Calculated properties

Calculations on neutral phosphorus on the arsenic site (P_As) (site 2 of 2) in Ga3P2As (space group Cm, No. 8) (36-atom cell) with PBE yield a theoretical widest gap near the Fermi level of 1.072 eV and a theoretical gap between filled and empty levels of 1.072 eV. With HSE06@PBE, we obtain for a neutral oxygen vacancy (V_O) (site 1 of 6) in In2GaAlO6 (space group Cm, No. 8) (30-atom cell) a theoretical widest gap near the Fermi level of 2.576 eV and a theoretical gap between filled and empty levels of 2.576 eV. With RPBE, we obtain for Cd substituting for Al (next to 1 Al and 3 S) in a sheet of Al2SeS (4.17% Cd) a theoretical widest gap near the Fermi level of 1.438 eV and a theoretical gap between filled and empty levels of 0.467 eV. Calculations on neutral interstitial oxygen (O_i) in MgTiTa2O8 (space group P2, No. 3) (24-atom cell) with AM05 yield a theoretical widest gap near the Fermi level of 2.527 eV and a theoretical gap between filled and empty levels of 2.527 eV. Calculations on Sc3InAl2N6 (space group P4mm) with r2SCAN0 yield a theoretical widest gap near the Fermi level of 2.507 eV and a theoretical gap between filled and empty levels of 2.507 eV. Calculations on Na2AgSb (space group Cmcm, No. 63) with PBE yield a theoretical widest gap near the Fermi level of 0.635 eV and a theoretical gap between filled and empty levels of 0.635 eV. Calculations on M'-type YTaO4 with HSE06 yield a theoretical widest gap near the Fermi level of 5.652 eV and a theoretical gap between filled and empty levels of 5.652 eV. Measurements on it find an optical gap of 5.1 eV (at an unstated temperature, from absorption and luminescence, on a powder). With HSE06, we obtain for In4Ga4SSe7 (space group P3m1, No. 156) a theoretical widest gap near the Fermi level of 1.209 eV and a theoretical gap between filled and empty levels of 1.209 eV. Calculations on neutral hafnium on the zirconium site (Hf_Zr) (site 2 of 2) in HfZr3O8 (space group Pmm2, No. 25) (24-atom cell) with PBEsol yield a theoretical widest gap near the Fermi level of 4.184 eV and a theoretical gap between filled and empty levels of 4.184 eV. With PBE+rVV10L, we obtain for neutral tin on the germanium site (Sn_Ge) in SnGe2SiO8 (space group C2/m, No. 12) (36-atom cell) a theoretical widest gap near the Fermi level of 2.429 eV and a theoretical gap between filled and empty levels of 2.429 eV. With r2SCAN, we obtain for the neutral oxygen interstitial (O_i) in PbFCl-type CaFBr (space group P4/nmm, No. 129) (24-atom cell) a theoretical widest gap near the Fermi level of 2.932 eV and a theoretical gap between filled and empty levels of 2.932 eV. Calculations on a neutral silicon vacancy (V_Si) in GeSiN2O (space group Cm, No. 8) (30-atom cell) with HSE06@PBE yield a theoretical widest gap near the Fermi level of 1.835 eV, a theoretical gap between filled and empty levels of 1.789 eV, a net spin moment of the cell of 4 μB and a largest spin moment on one atom of 0.393 μB. Calculations on WMoS2Se2 (space group P3m1, No. 156) with HSE06@PBE yield a theoretical widest gap near the Fermi level of 1.221 eV and a theoretical gap between filled and empty levels of 1.221 eV. As measured, WMoS2Se2 (alloy, P63/mmc) has an optical gap of 1.74 eV (nanostructure, UV-Vis absorbance). Calculations on a neutral sulfur vacancy (V_S) (site 1 of 3) in Sn2S3Se (space group P3m1, No. 156) (24-atom cell) with LDA yield a theoretical widest gap near the Fermi level of 0.203 eV and a theoretical gap between filled and empty levels of 0.203 eV. Calculations on arsenic at the sulfur position (As_S) in a sheet of MoS2 (1 in 24) with GFN1-xTB (tight binding) yield a theoretical widest gap near the Fermi level of 1.267 eV and a theoretical gap between filled and empty levels of 0.000 eV. With PBE0, we obtain for Ba2ZrTiO6 (space group Amm2, No. 38) a theoretical widest gap near the Fermi level of 5.086 eV and a theoretical gap between filled and empty levels of 5.086 eV. In experiments on Ba2ZrTiO6 (alloy, Pm-3m), the band gap is 3.3 eV (diffuse reflectance). Calculations on a neutral selenium vacancy (V_Se) (site 3 of 3) in Mg6S2Se3Te (space group P3m1, No. 156) (48-atom cell) with PBE0@PBE yield a theoretical widest gap near the Fermi level of 2.597 eV and a theoretical gap between filled and empty levels of 2.597 eV. With PBEsol, we obtain for arsenic at the carbon position (As_C) (site 8 of 8) in TiSiC2 (space group Cm, No. 8) (1 in 24) a theoretical widest gap near the Fermi level of 0.449 eV and a theoretical gap between filled and empty levels of 0.000 eV. Calculations on GaAlPAs (space group R3m, No. 160) with PBEsol yield a theoretical widest gap near the Fermi level of 1.183 eV and a theoretical gap between filled and empty levels of 1.183 eV. Calculations on aluminum at the silicon position (Al_Si) in Ge9Si (space group I-4m2, No. 119) (1 in 5) with PBE+D3(BJ) yield a theoretical widest gap near the Fermi level of 0.280 eV and a theoretical gap between filled and empty levels of 0.000 eV. Calculations on Ge7Si (space group R3m, No. 160) with r2SCAN yield a theoretical widest gap near the Fermi level of 0.537 eV and a theoretical gap between filled and empty levels of 0.537 eV. With HSE06@PBE, we obtain for arsenic at the sulfur position (As_S) (site 2 of 5) in ZrSn2S5Se (space group P3m1, No. 156) (2.86% As) a theoretical widest gap near the Fermi level of 1.054 eV, a theoretical gap between filled and empty levels of 0.589 eV, a net spin moment of the cell of 0.997 μB and a largest spin moment on one atom of 0.167 μB. Calculations on a neutral Te vacancy in Cd2SeTe (space group P3m1) (under +1.5% of biaxial strain in the (0001) plane, 36-atom cell) with PBE0@PBE yield a theoretical widest gap near the Fermi level of 2.069 eV and a theoretical gap between filled and empty levels of 2.069 eV. Calculations on a neutral aluminum vacancy (V_Al) (site 2 of 5) in GaAl5P6 (space group Cm, No. 8) (36-atom cell) with PBEsol (remark: doubtful: the moment doesn't fit the electron count, so bands are partly filled on this k-mesh) yield a theoretical widest gap near the Fermi level of 1.149 eV and a theoretical gap between filled and empty levels of 0.000 eV.